[rSCAN] cubic aluminum indium nitride (AlIn3N4) (space group P-43m): volume = 14.1 Å³/atom
[r2SCAN] trigonal tungsten molybdenum aluminum nitride (WMo2AlN4) (space group P3m1): volume = 11.4 Å³/atom
[PET-MAD-S 1.6 (machine-learned potential)] rhombohedral intermetallic BaRhAg2 (space group R3m): volume = 25.4 Å³/atom
[r2SCAN] monoclinic SnPb5Si4Ge2 (space group Cm): volume = 29.8 Å³/atom
[PBEsol] YSc4InN6 (space group P-3m1): volume = 11.9 Å³/atom
[GFN1-xTB (tight binding)] tungstenite (WS2) (space group P63/mmc), under 4 GPa: volume = 16.2 Å³/atom; vs expt.: WS2 (P63/mmc) at ambient pressure: volume 17.68 Å³/atom (diffraction)
[SevenNet-0+D3(BJ) (machine-learned potential)] rhombohedral lithium barium arsenide (Li4BaAs2) (space group R-3m): volume = 19.7 Å³/atom
[PBEsol] orthorhombic yttrium scandium indium nitride (YSc2InN4) (space group Pmm2), +1% (010) biaxial strain: volume = 12.5 Å³/atom
[PET-OMat-S+D3(BJ) (machine-learned potential)] POF (space group Pna21): volume = 17.3 Å³/atom
[OFR2] tetragonal intermetallic Sc2HfAu (space group P4/mmm): volume = 20.8 Å³/atom
[r²SCANh] cubic barium germanide (Ba2Ge) (space group Fm-3m): volume = 43.0 Å³/atom; vs expt.: Ba2Ge (Pnma): volume 38.42 Å³/atom (diffraction)
[PBEsol] MgRhZn (space group I4mm): volume = 14.8 Å³/atom
[optB88-vdW] orthorhombic mercury phosphide (HgP2) (space group Pna21), +1.5% axial strain in the [001] direction: volume = 23.4 Å³/atom
[r2SCAN] orthorhombic intermetallic Ta3Mo (space group Cmcm): volume = 17.4 Å³/atom
[LDA] orthorhombic Mg2AsN3 (space group Cmc21): volume = 11.7 Å³/atom
[PBEsol] tetragonal intermetallic Sc3Ga (space group I4/mmm): volume = 20.3 Å³/atom